Al$_4$Ge [R$\bar{3}$m, no. 166] / vdW-DF2 / volume: 27.4 Å³ per atom
ZrMoN2 [P-3m1], -2% uniaxial strain along [0001] / PET-OMat-S (machine-learned potential) / energy relative to the unstrained cell: 4.567 meV/atom / uniaxial stress, positive in tension: -6.391 GPa
CoGe2TeO6 [Fm-3m] / DFT-PBE / volume: 12.3 Å³ per atom
MnPtCo$_2$ [P4mm, no. 99] / DFT-r2SCAN / magnetic moment: 1.89 μB per atom
NbMoN$_2$ [P$\bar{3}$m1, no. 164], biaxial ε$_∥$ = +1.6%, (0001) plane / DFT (LDA) / density of states within about 0.2 eV of the Fermi level: 0.417 states/eV per atom / mean Fermi velocity: 5.611 10⁵ m/s
Y$_2$Sc$_2$AlInSb$_6$ [P2/m, no. 10] / DFT-r2SCAN / density: 5.751 g/cm³ / mean distance to the nearest neighbour: 2.982 Å / lattice constant a: 7.339 Å / lattice constant b: 4.236 Å / lattice constant c: 10.59 Å / β of the conventional cell: 90.18 °
K2PdCl4 [P4/mmm], +1.2% biaxial strain in the (100) plane / DFT-HSE06 / theoretical band gap: 2.74 eV; vs experiment: unstrained K2PdCl4 (P4/mmm): optical gap 1.83 eV (single crystal, 8 K, optical absorption)
Co$_2$AgCu [R3m, no. 160] / EAM (force field) / volume: 13.1 Å³ per atom